Calculated properties

With r2SCAN+D3(BJ), we obtain for monoclinic C12H12S4 [P21/c] a shortest distance from C to its first shell of neighbours of 1.089 Å and a longest distance from C to its first shell of neighbours of 1.493 Å.
With GW (G₀W₀@HSE06), we obtain for B4BiAsSb2 [Amm2] (+1.6% biaxial strain in the (001) plane, other dimensions held) an onset of strong absorption (10 per μm) of 2.983 eV, a reflectance at 589 nm of 32.03 %, a refractive index at 589 nm of 3.606, an extinction coefficient at 589 nm of 0.073, a refractive index at 193 nm of 2.171 and an extinction coefficient at 193 nm of 3.162.
Calculations on monoclinic AuLa3O6 [P2/m] with PBEsol (remark: doubtful) yield a hole mass (harmonic mean over directions) of 1.653 m_e.
Calculations on trigonal Mg6S2SeTe3 [P31m] with r2SCAN+D4 yield a mean electron mass of 0.25 m_e.
With TM, we obtain for tetradymite (Bi2STe2) [R-3m] a calculated band gap of 0.44 eV. In experiments on it, the band gap is 0.22 eV (polycrystal, from the Seebeck coefficient against temperature).
Calculations on triclinic C6H14Fe2N4O4Se2 [P-1] with HISS yield a calculated smallest direct gap of 2.634 eV and a hole mass (harmonic mean over directions) of 2.397 m_e.
With HSE03, we obtain for TiZnIn2 [P4/mmm] a volume of 18.7 Å³/atom.
Calculations on Zr6Si2BC [C2/m] with vdW-DF-cx (remark: doubtful: it includes the strain energy of another functional's geometry) yield an energy of formation of -0.79 eV/atom.
With LDA, we obtain for tetragonal V7Zn [I4/mmm] a volume of 12.6 Å³/atom.
Calculations on orthorhombic GeMo2Nb4Si3 [Amm2] with PBEsol yield a density of states within about 0.4 eV of the Fermi level of 0.637 states/eV per atom.
With r2SCAN+rVV10, we obtain for L12-ordered CoNi3 (remark: doubtful) a net moment of 1.04 μB/atom. When Co0.25Ni0.75 (alloy, fcc, Fm-3m) is measured, the saturation moment per atom is 0.876 μB (298 K).
Calculations on hexagonal Co6PtRh [P-6m2] with HSE06 yield a calculated band gap of 0.00 eV.
With PET-OMAD-S (machine-learned potential), we obtain for Ag2Al2SeS3 [C2/m] a lowest optical phonon at the zone centre (negative if imaginary) of 10.43 cm⁻¹.
Calculations on tetragonal Al2Be8CoIr [P-4m2] (at 3 GPa) with r2SCAN (remark: doubtful) yield a mean electron mass of 0.36 m_e.
With LDA, we obtain for MnFe2Ni [P4/mmm] (remark: doubtful) an orbital moment of the most magnetic element of 0.042 μB.
Calculations on Mn6ZnSn [P-6m2] with AM05 (remark: not the ground state) yield a net moment of 0.82 μB/atom.